| Crystal | Symmetry | System | measured | Functional | Remark | Highest zone-center phonon [cm⁻¹] |
|---|---|---|---|---|---|---|
| IrRu | P4/mmm, #123 | - | - | revPBE | without LO-TO splitting | 166 |
| grattarolaite (Fe3PO7) | - | -2.25% (0001) biaxial strain | - | PET-OMat-S (machine-learned potential) | not the ground state; without LO-TO splitting | 1038 |
| ZrGeO4 | Pmn21 | - | ZrGeO4 (I41/a): highest zone-centre phonon 802 cm⁻¹ (powder, Raman spectroscopy) | CHGNet 0.3.0 (machine-learned potential) | without LO-TO splitting | 751 |
| InYLi2O4 | I-4m2, #119 | - | - | PBE | without LO-TO splitting | 504 |
| Sr2Ca2Bi2O | Imm2 | - | - | PBEsol | without LO-TO splitting | 325 |
| cassiterite (SnO2) | - | - | highest zone-centre phonon 777 cm⁻¹ (rutile, single crystal, B2g mode) | PBE | without LO-TO splitting | 707 |
| ordered Sn0.125Si0.875 | Amm2, #38 | +2% (001) biaxial strain | - | LDA | without LO-TO splitting | 484 |
| InI | - | two-dimensional (2D) nanosheet, +1% in-plane uniaxial strain perpendicular to the shortest lattice vector, other dimensions fixed | - | PBE | without LO-TO splitting | 102 |
| MnCdGeO4 | Imma, #74 | - | - | MACE-MPA-0 (machine-learned potential) | without LO-TO splitting | 577 |
| α-PbCsI3 | Pm-3m, #221 | under an applied pressure of 1 GPa | - | PBE | without LO-TO splitting | 85 |
| In4Sb3P | P-43m | - | - | PET-OMat-S (machine-learned potential) | without LO-TO splitting | 258 |
| Ge2Si | C2/m, #12 | +0.5% (001) biaxial strain | - | PET-MAD-S 1.6 (machine-learned potential) | without LO-TO splitting | 452 |
| CoSe | P63/mmc, #194 | in the TiSe lattice | - | PET-OMat-S (machine-learned potential) | without LO-TO splitting | 139 |
| ZrSSe | P3m1, #156 | -1.2% [11-20] uniaxial strain | - | optB88-vdW | without LO-TO splitting | 310 |
| ordered Ge0.625Si0.375 | P3m1, #156 | -1.6% [11-20] uniaxial strain | - | GFN1-xTB (tight binding) | without LO-TO splitting | 440 |
| AgMo | R-3m, #166 | - | - | MACE-MPA-0 (machine-learned potential) | without LO-TO splitting | 157 |
| ordered In0.5Al0.5N | R-3m, #166 | - | - | PBEsol | without LO-TO splitting | 674 |
| δ-TiH2 | Fm-3m, #225 | +1.2% [111] uniaxial strain | - | PBEsol | without LO-TO splitting | 1329 |
| PdCd2 | I4/mcm | - | - | SevenNet-0 (machine-learned potential) | without LO-TO splitting | 185 |
| rock salt CaTe | Fm-3m, #225 | - | - | PBEsol | without LO-TO splitting | 162 |
| Ni6Pd3PtCo2 | Pmm2, #25 | - | - | EAM (force field) | without LO-TO splitting | 280 |
| InBPAs | R3m | - | - | LDA | without LO-TO splitting | 729 |
| GeHf2O6 | C222, #21 | - | - | MACE-MPA-0 (machine-learned potential) | without LO-TO splitting | 894 |
| ordered In0.5Ga0.5P0.5As0.5 | Pmm2, #25 | +2.4% [010] uniaxial strain | - | LDA | without LO-TO splitting | 334 |